Task: estimate the MACE-MPA-0 (machine-learned potential) result for ordered Mg0.5Zn0.5O (space group P3m1) (+2% biaxial strain in the (0001) plane).
Answer: atomic volume 12 Å3/atom

Task: estimate the r²SCAN+D3(BJ) result for CuSe2NbO7 (space group Cmcm).
Answer: atomic volume 13 Å3/atom

Task: estimate the PBE result for Mg2CuO3 (magnesium copper oxide) (space group Immm).
Answer: atomic volume 10 Å3/atom

Q: What does r²SCAN+D3(BJ) give for sphalerite zinc telluride?
A: The atomic volume is 28 Å3/atom.
Experimentally, it has a volume of 28.08 Å³/atom (diffraction).

Task: estimate the PBEsol result for ZrSnO4 (zirconium tin oxide) (space group Cmmm).
Answer: atomic volume 12 Å3/atom

Q: What does PBE+U give for Tl2ZnVF7 (thallium zinc vanadium fluoride) (space group Ima2)?
A: The atomic volume is 16 Å3/atom.

Task: estimate the LDA result for Cd3SeTe2 (space group Imm2).
Answer: atomic volume 31 Å3/atom

Task: estimate the PBEsol+SOC result for InGaAs2 (space group P3m1).
Answer: atomic volume 25 Å3/atom

Task: estimate the r2SCAN result for NaBi2 intermetallic (space group Fd-3m).
Answer: atomic volume 34 Å3/atom

Task: estimate the PBE+D3(BJ) result for Mo3ReS8 (molybdenum rhenium sulfide) (space group Pmm2).
Answer: atomic volume 17 Å3/atom

Task: estimate the MACE-MPA-0 (machine-learned potential) result for TaNbW2C2N2 (space group Pmm2) (+4.5% biaxial strain in the (001) plane).
Answer: atomic volume 11 Å3/atom

Q: What does PET-OMat-S (machine-learned potential) give for Ca3Fe2O6 (calcium iron oxide) (space group I4/mmm)?
A: The atomic volume is 13 Å3/atom.